Calculated properties

Ba4SbCl5 (Immm); HSEsol; formation energy per atom: -2.39 eV per atom
CaAu10Al2 (Fmmm); DFT (r2SCAN); formation energy per atom: -0.36 eV per atom
orthorhombic SrPbO3; DFT (r2SCAN); formation energy per atom: -1.93 eV per atom [measured: formation enthalpy = -949.4 kJ/mol, or -1.968 eV/atom (powder, 298.15 K, isoperibol solution calorimetry in 6M HCl)]
Hf2CoIn (Fm-3m); DFT (r2SCAN); formation energy per atom: -0.18 eV per atom